| compound | space group | case | functional | remark | calculated E_g [eV] | measured |
|---|---|---|---|---|---|---|
| Ge3SSe5 | - | sheet, on the lattice of Pt3SSe5 | DFT-PBE | doubtful: so small a gap may close between the k-points | 0.09 | - |
| TiW2 | I4/mmm, No. 139 | - | rSCAN | - | 0.00 | - |
| Ni2GeSi | Pmm2 | - | r2SCAN+rVV10 | - | 0.00 | - |
| ZnMg2O3 | P-3m1, No. 164 | uniaxially strained by -2.4% along [0001] | PBE0 | - | 5.56 | - |
| AlGa2P3 | C222, No. 21 | under biaxial strain of -3% in the (010) plane | PBE0@PBE | - | 2.63 | - |
| wurtzite ZnTe | P63mc | - | PBE+D3(BJ) | - | 1.36 | ZnTe (P63mc): band gap 2.3 eV (nanostructure, micro-photoluminescence of single nanowires at room temperature) |
| MoW2Si6 | Fmmm, No. 69 | uniaxially strained by +1.6% along [010] | DFT-r2SCAN | - | 0.00 | - |
| Pt3FeZr2 | R-3m, No. 166 | - | DFT-PBEsol | - | 0.00 | - |